{"formula": "Ru6GeSi2", "sg": "P-62m", "xc": "HSE06", "atomic volume [Å3/atom]": 13.5}
{"formula": "NbWCuAl3", "sg": "R3m", "xc": "LDA", "atomic volume [Å3/atom]": 13.9}
{"formula": "Ag5Sn", "sg": "R32", "case": "under biaxial strain of +2.4% in the (10-10) plane", "xc": "HSE12s", "atomic volume [Å3/atom]": 19.1}
{"formula": "Ca2RuN2", "sg": "I4/mmm", "xc": "LDA", "atomic volume [Å3/atom]": 14.9}
{"formula": "kesterite BeCu2SnSe4", "xc": "r2SCAN+SOC", "atomic volume [Å3/atom]": 21.5}
{"formula": "SrVO2", "sg": "R-3m", "xc": "HSEsol", "remark": "not the ground state", "atomic volume [Å3/atom]": 12.5}
{"formula": "ordered MoS0.5SeTe0.5", "sg": "R3m", "case": "under biaxial strain of -1.2% in the (0001) plane", "xc": "rVV10", "atomic volume [Å3/atom]": 21.3}
{"formula": "PNO2Cl6", "sg": "C2/m", "xc": "rVV10", "atomic volume [Å3/atom]": 21.1}
{"formula": "ordered CaS0.5Te0.5", "sg": "R3m", "xc": "r²SCAN", "atomic volume [Å3/atom]": 37.2}
{"formula": "KIrS2", "sg": "R3m", "xc": "SOGGA11-X", "atomic volume [Å3/atom]": 20.3}
{"formula": "Zr3ON", "sg": "R-3", "xc": "SOGGA", "atomic volume [Å3/atom]": 14.0}
{"formula": "alpha-tantalum hemicarbide", "sg": "P-3m1", "xc": "r²SCAN", "atomic volume [Å3/atom]": 13.8, "measured": "volume 13.77 Å³/atom (293 K, diffraction)"}
{"formula": "ordered CsAuZnTe0.5Se1.5", "sg": "Cm", "xc": "PET-MAD-S 1.6 (machine-learned potential)", "atomic volume [Å3/atom]": 30.8}
{"formula": "CaPbGa2O5", "sg": "Cm", "xc": "TM", "remark": "doubtful: the cell isn't fully relaxed", "atomic volume [Å3/atom]": 13.0}
{"formula": "Hf2TaSe4Te2", "sg": "P3m1", "xc": "r2SCAN+rVV10", "atomic volume [Å3/atom]": 25.9}
{"formula": "MgLa2VO6", "sg": "R-3", "xc": "GGA-PBEsol", "atomic volume [Å3/atom]": 11.7}
{"formula": "alpha-Ti", "sg": "P63/mmc", "xc": "LDA", "atomic volume [Å3/atom]": 16.1, "measured": "volume 17.66 Å³/atom (diffraction)"}
{"formula": "Gd2BiO2", "sg": "I4/mmm", "case": "under biaxial strain of +2% in the (001) plane", "xc": "CHGNet 0.3.0 (machine-learned potential)", "atomic volume [Å3/atom]": 21.3}
{"formula": "Ti4NbVSi4", "sg": "P4/m", "xc": "r²SCAN", "atomic volume [Å3/atom]": 14.9}
{"formula": "Mg3S2Se", "sg": "Immm", "xc": "r²SCAN", "atomic volume [Å3/atom]": 18.5}
{"formula": "SrMg2In2", "sg": "I4/mmm", "xc": "HSE06", "atomic volume [Å3/atom]": 28.8}
{"formula": "Au3Al", "sg": "P63/mmc", "xc": "r²SCAN", "atomic volume [Å3/atom]": 16.8}
{"formula": "ordered Ge0.7Si0.3", "sg": "R3m", "case": "under biaxial strain of +0.8% in the (11-20) plane", "xc": "HSE06", "atomic volume [Å3/atom]": 22.3}
{"formula": "AgSeO4", "sg": "P-1", "xc": "HSE06", "remark": "doubtful: it relaxed to a cell whose proportions differ from the given one's by over 8%", "atomic volume [Å3/atom]": 16.8}
{"formula": "CsCl3", "sg": "R-3m", "xc": "r2SCAN0", "atomic volume [Å3/atom]": 32.0}
{"formula": "Ni7Ge", "sg": "Fm-3m", "xc": "LDA", "atomic volume [Å3/atom]": 10.3}
{"formula": "MoSiGe", "sg": "P3212", "xc": "HISS", "atomic volume [Å3/atom]": 13.8}
{"formula": "Pd3Ag", "sg": "R-3m", "xc": "HSE06", "atomic volume [Å3/atom]": 15.5}
{"formula": "Hf2VMoGa2", "sg": "P-4m2", "xc": "r²SCAN", "atomic volume [Å3/atom]": 17.0}
{"formula": "Ta4Mo", "sg": "R-3m", "xc": "HSE06", "atomic volume [Å3/atom]": 17.5}
{"formula": "ordered Ga0.75Al0.25As0.5Sb0.5", "sg": "P3m1", "case": "under biaxial strain of -3% in the (11-20) plane", "xc": "LDA", "atomic volume [Å3/atom]": 24.0}
{"formula": "K2CaHfS4", "sg": "P2/m", "xc": "sX-LDA", "atomic volume [Å3/atom]": 23.3}